| Crystal | Symmetry | Method | Volume [Å³/atom] | experiment |
|---|---|---|---|---|
| rock-salt yttrium monoantimonide | Fm-3m | MS2 | 29 | volume = 29.28 Å³/atom (diffraction) |
| hcp yttrium | P6_3/mmc | r2SCAN | 34 | volume = 33.18 Å³/atom (diffraction) |